crystal; symmetry; system; functional; remark; result; expt.
delta′-niobium nitride; P63/mmc; -; GGA-PBE; -; incompressibility 316 GPa; NbN (hexagonal epsilon, P63/mmc): bulk modulus = 373 GPa (ceramic, 300 K, ultrasonic measurements)
Ge6Ta2W; C222; -; r²SCAN; -; mean density of states in a window of roughly ±0.2 eV centred on EF 0.271 states/eV per atom; -
BN2Sc; C2/m; +2.4% biaxial strain in the (001) plane, other dimensions held; GGA-PBE; -; "mean density of states in a window of roughly ±0.2 eV centred on EF 0.099 states/eV per atom; average in-plane stress (tensile positive) 13.07 GPa"; -
Cr2KO3Rb; R-3m; at 3 GPa; PBEsol+U; -; total magnetic moment per atom 1.09 μB/atom; -
AlInMnNi; P4/mmm; +1% biaxial strain in the (001) plane; LDA; -; "mean density of states in a window of roughly ±0.2 eV centred on EF 0.522 states/eV per atom; spin polarization near the Fermi level -12.08 %; largest local spin magnetic moment μ_spin 2.274 μB; ΔE vs. the undeformed cell 1.583 meV per atom; average in-plane stress (tensile positive) 1.494 GPa"; -
BiSbTl2; P4/mmm; +1% uniaxial strain along [001]; GGA-PBE; -; "mean density of states in a window of roughly ±0.2 eV centred on EF 0.508 states/eV per atom; avg. Fermi velocity vF 6.443 10⁵ m/s"; -
YInN2; P4/mmm; -; r²SCAN; doubtful; mean density of states in a window of roughly ±0.2 eV centred on EF 0.007 states/eV per atom; -
Al5CoNi2Ru; Pmm2; at 16 GPa; GGA-PBEsol; doubtful; largest local spin magnetic moment μ_spin 0.513 μB; -
IrLaSi3; I4mm; -2.25% biaxial strain in the (110) plane; MACE-MPA-0 (machine-learned potential); without LO-TO splitting; ω_max(Γ) 385 1/cm; -
CoCuNi2; P2/m; -; LDA; -; "mean density of states in a window of roughly ±0.2 eV centred on EF 1.294 states/eV per atom; avg. Fermi velocity vF 2.441 10⁵ m/s; spin polarization near the Fermi level -73.27 %; largest local spin magnetic moment μ_spin 1.702 μB"; -
ordered In0.4Al0.6As; C2; +1% biaxial strain in the (001) plane; SevenNet-l3i5+D3(BJ) (machine-learned potential); -; "ΔE vs. the undeformed cell 1.480 meV per atom; average in-plane stress (tensile positive) 0.947 GPa"; -
MgTe3Zn2; P63mc; on the lattice of CdZn2Te3; r²SCAN; -; me* 0.13 mₑ; -
E-phase NiSiTi; -; +3% biaxial strain in the (001) plane; GGA-PBEsol; -; "largest Si–ligand distance in the first coordination shell 2.667 Å; εzz (z normal to the (001) plane) -1.983 %"; -
SiO2 (silica); P1; -; GGA-PBEsol; -; "cell parameter a 4.938 Å; lattice parameter b 7.110 Å; c-axis lattice parameter 7.120 Å; calculated density 1.927 g/cm³; mean nearest-neighbour distance 1.622 Å; minimum nearest-neighbour distance for Si 1.611 Å"; density = 2.281 g/cm³ (α-tridymite, triclinic (pseudo-orthorhombic))
ordered GaTe0.5Se0.5; Cm; +3% shear strain between [100] and [010]; PBE+D3(BJ); -; "mean nearest-neighbour distance 2.532 Å; smallest first-neighbour distance of tellurium 2.671 Å; largest Te–ligand distance in the first coordination shell 2.714 Å"; -
HfZr2CrF12; R-3m; -; GGA-PBE; -; "mean density of states in a window of roughly ±0.4 eV centred on EF 0.565 states/eV per atom; spin polarization near the Fermi level 29.24 %; largest local spin magnetic moment μ_spin 4.012 μB"; -
CaV2As2O10; Fdd2; -; PBE+U; -; total magnetic moment per atom 0.13 μB/atom; -
KO6Pb2Sc; Amm2; -; PET-OMat-S (machine-learned potential); -; average volume per atom 16.0 Å3/atom; -
Li2CaSiO4 (lithium calcium silicate); P3121; -1.2% uniaxial strain along [0001]; PET-OMat-S (machine-learned potential); -; average volume per atom 10.9 Å3/atom; unstrained Li2CaSiO4 (I-42m): volume = 10.33 Å³/atom (diffraction)
CCoMnTe; Pmn21; -; GGA-PBEsol; -; total magnetic moment per atom 0.56 μB/atom; -
ordered InSe0.5S0.5; R3m; -; PBE+D3(BJ); -; incompressibility 29 GPa; -
In2CO; P-6m2; -; MACE-MPA-0 (machine-learned potential); -; incompressibility 96 GPa; -
Al2Ga4P5Sb; Pm; -; GGA-PBEsol; -; me* 0.13 mₑ; -
PbCdSSe; P-6m2; -; PBE+D3(BJ); -; ΔHf -0.35 eV per atom; -
WN2 (tungsten dinitride); Fd-3m; +4.5% uniaxial strain along [001]; r²SCAN; doubtful; hole effective mass (harmonic mean over directions) 0.223 mₑ; -
TaTiRu2Co2; Imm2; -; PET-OMat-S (machine-learned potential); without LO-TO splitting; ω_max(Γ) 338 1/cm; -
Co2NiSi6; Cmcm; -; LDA; -; mean density of states in a window of roughly ±0.4 eV centred on EF 0.260 states/eV per atom; -
CuGaSe2 (copper gallium diselenide); P4/mmm; -; GGA-PBEsol; -; "cell parameter a 3.703 Å; c-axis lattice parameter 5.167 Å; calculated density 6.824 g/cm³; mean nearest-neighbour distance 2.584 Å; smallest first-neighbour distance of copper 2.584 Å; largest Cu–ligand distance in the first coordination shell 2.619 Å"; CuGaSe2 (chalcopyrite, I-42d): density = 5.56 g/cm³
TiO2 (titanium dioxide); Fd-3m; -2.25% biaxial strain in the (110) plane, other dimensions held; GLLB-SC; -; calculated smallest direct gap 6.001 eV; unstrained TiO2 (anatase, I41/amd): smallest direct gap = 3.5 eV
SnCd3Se2Te2; C2/m; -; GGA-PBEsol; -; "smallest first-neighbour distance of tin 2.945 Å; largest Sn–ligand distance in the first coordination shell 3.062 Å"; -
IMn2P; Cm; -1% uniaxial strain along [100]; GGA-PBE; doubtful; hole effective mass (harmonic mean over directions) 0.462 mₑ; -
AuBiS4; P2/m; -; SevenNet-l3i5 (machine-learned potential); without LO-TO splitting; ω_max(Γ) 480 1/cm; -